DFT results

SnSi2C3 (Imm2), (100) surface, 8.1 Å film; DFT (LDA); VBM depth below vacuum: 5.1 eV
(11-20) CdSnPAs surface (R3m), 4.2 Å film; DFT-PBEsol; VBM depth below vacuum: 5.4 eV
(0 0 1) m-HfO2 surface, 10.6 Å film; HSE06@PBE; VBM depth below vacuum: 8.4 eV
high-temperature clinoenstatite (MgSiO3) (C2/c), (0 0 1) slab, 7.4 Å film; PBE+D3; VBM depth below vacuum: 5.7 eV
(1 1 0) Ga3AsN2 surface (Cmc2_1), 10.3 Å film; r2SCAN+rVV10; VBM depth below vacuum: 5.7 eV
(11-20) Zn3S2Se surface (P3m1), 3.9 Å film; DFT-PBE; VBM depth below vacuum: 6.0 eV
(10-10) wurtzite InP surface, 14.6 Å film; r2SCAN+rVV10; VBM depth below vacuum: 5.4 eV [experiment: InP (phase not stated): ionisation energy 5.69 eV (photothreshold)]
(11-20) Pb4SnS5 surface (R-3m), 6.3 Å film; DFT-PBE; VBM depth below vacuum: 4.0 eV
Bi2BrI5 (Cm), sheet, 1 layer; HSEsol (remark: doubtful); VBM depth below vacuum: 7.2 eV
(0 1 0) Al3PAs2 surface (Imm2), 6.0 Å film; PW91; VBM depth below vacuum: 5.6 eV
(11-20) hexagonal diamond Si surface, 3.8 Å film, hydrogen-capped; DFT-PBEsol; VBM depth below vacuum: 5.6 eV
alpha-GeSe (Pnma), sheet, 3 layers; DFT-r2SCAN; VBM depth below vacuum: 4.7 eV [experiment: GeSe (orthorhombic layered, Pnma): ionisation energy 5.48 eV (XPS)]
(1 1 0) MgZnHF3 surface (Cmcm), 9.0 Å film; DFT-PBE; VBM depth below vacuum: 7.6 eV
(11-20) rhombohedral perovskite LaAlO3 surface, 10.7 Å film; DFT-HSE06; VBM depth below vacuum: 7.2 eV
pyrite-type CdSe2 (Pa-3), (001) surface, 13.5 Å film; PBE0@PBE; VBM depth below vacuum: 5.8 eV
CrGaS2Br2 (Pmm2), sheet, 1 layer; DFT-PBE (remark: doubtful); VBM depth below vacuum: 6.1 eV